Computed values

PBEsol gives Th3P4-type La3Te4 a volume of 30.9 Å³/atom. Experimentally, it has a volume of 31.79 Å³/atom (diffraction).
AMSET without the carriers' screening of phonons (r2SCAN's bands fitted to HSE06's, with spin-orbit coupling) predicts that Bi2PdO4 in No. 130 has a Seebeck coefficient with 10¹⁹ holes per cm³ at 600 K by AMSET of 534 μV/K, a rate at which polar phonons scatter holes in the pure crystal at 600 K of 401.4 per ps and a conductivity with 10¹⁹ holes per cm³ at 600 K by AMSET of 5 S/cm.